Computed values

SevenNet-0 (machine-learned potential) gives rhombohedral C2LiLuO6 in R-3, #148 a volume of 10.8 Å3/atom.
r²SCAN gives rhombohedral Sr2AgSb (strontium silver antimonide) in R-3m, #166 a volume of 31.3 Å3/atom.
r²SCAN gives orthorhombic TaMoAs2 (tantalum molybdenum arsenide) in Imm2, #44 (+1% biaxial strain in the (100) plane) a volume of 17.0 Å3/atom.
vdW-DF2 predicts that CdHgZn2S4 in P-42m has a volume of 25.0 Å3/atom.
HSE06+D3(BJ) predicts that monoclinic BrOSc in C2/m, #12 has a volume of 19.0 Å3/atom. When BrOSc (Pmmn) is measured, the volume is 20.36 Å³/atom (293 K, diffraction).
r²SCAN gives CdAs2 in I4122 (-0.8% uniaxial strain along [001]) a volume of 25.4 Å3/atom.
BLYP predicts that tetragonal CSi6Sn in P-42m, #111 (-1.2% biaxial strain in the (001) plane) has a volume of 19.6 Å3/atom.
PET-OMat-S (machine-learned potential) predicts that ZnSe in P6222 has a volume of 21.3 Å3/atom. Measurements on ZnSe (F-43m) find a volume of 22.76 Å³/atom (diffraction).
HSE gives orthorhombic TiMoSi (titanium molybdenum silicide) in Fmmm, #69 a volume of 14.6 Å3/atom.
HSE gives Hg2PbGeP4 in I-4 a volume of 24.4 Å3/atom.
PET-OMAD-S (machine-learned potential) gives tetragonal Mg-Hf-Zr compound Mg2Hf2Zr in I4/mmm, #139 a volume of 21.8 Å3/atom.
r²SCAN+rVV10 predicts that tetragonal Ti-Ni-In-Bi compound Ti2Ni2InBi in I-42d, #122 has a volume of 17.6 Å3/atom.
LDA predicts that 4H-SZn in P6_3mc, #186 (+1.2% uniaxial strain along [11-20]) has a volume of 19.1 Å3/atom. Experimentally, unstrained SZn (4-layer polytype, P63mc) has a volume of 19.81 Å³/atom (diffraction).
LDA gives Mg2CdZnTe2Se2 in Pmm2 a volume of 28.3 Å3/atom.
HISS predicts that trigonal Co-Au-Cu compound CoAuCu in P3m1, #156 (+2% biaxial strain in the (11-20) plane) has a volume of 14.9 Å3/atom.
HISS+SOC predicts that BaMg2AgIn in I4mm has a volume of 28.9 Å3/atom.
GGA-PBEsol gives Ca2LaTaO6 in R-3 (+1.6% biaxial strain in the (0001) plane) a volume of 14.5 Å3/atom.
MACE-MPA-0 (machine-learned potential) gives AuInS2 in P42/m a volume of 33.5 Å3/atom.
GGA-PBEsol predicts that orthorhombic W-Cu-Rh compound W2CuRh in Pmm2, #25 has a volume of 14.0 Å3/atom.
MACE-MPA-0 (machine-learned potential) predicts that rhombohedral AuAlS2 (gold aluminum sulfide) in R-3m, #166 has a volume of 19.9 Å3/atom.
HSE gives monoclinic ordered MgLaCuSi1.5Ge0.5 in C2, #5 a volume of 19.4 Å3/atom.
rVV10 gives triclinic ordered SnS1.5Se0.5 in P-1, #2 (+0.8% biaxial strain in the (100) plane) a volume of 25.2 Å3/atom.
rigid-ion Morse (force field) gives orthorhombic ZrSnO4 (zirconium tin oxide) in Cmmm, #65 (at 4 GPa) a volume of 12.2 Å3/atom.
PET-OMAD-S (machine-learned potential) predicts that RbLiGa2S4 in I-4 has a volume of 23.3 Å3/atom.